First-principles data

Na3Mn2P3 [P-1]
functional: r²SCAN
calculated minimum vertical gap between the valence and conduction bands: 0.83 eV

Hf16O31(O2) [#1], NSP calculation
functional: r2SCAN+rVV10
theoretical density: 10.05 g/cc
cohesive energy Ec: 7.84 eV per atom

LaAuGe [#186]
functional: r²SCAN
average volume per atom: 24 Å³/atom
experimental value: volume = 23.45 Å³/atom (diffraction)

Cr5Ge [P-3m1]
functional: r²SCAN
theoretical density: 7.04 g/cc
formation energy with respect to competing phases: 26 meV per atom
cohesive energy Ec: 3.53 eV per atom
electronic density of states at the Fermi level N(EF): 0.42 per eV per atom

MgAl2O4 [#121]
functional: r²SCAN
shear modulus: 47 GPa
Young modulus: 124 GPa
experimental value: MgAl2O4 (spinel, Fd-3m): shear modulus = 108.3 GPa (298 K), Young's modulus = 275 GPa (polycrystal, 293 K)

Mn5PtAs2 [#140]
functional: r2SCAN+rVV10
E_form: -0.4 eV per atom

Sr3NiO4 [#59]
functional: r2SCAN+U
magnetic moment per atom: 0.0 μ_B/atom

chalcopyrite ZnSiP2 [I-42d], (110) surface
functional: r²SCAN
surface formation energy: 1.0 J/m^2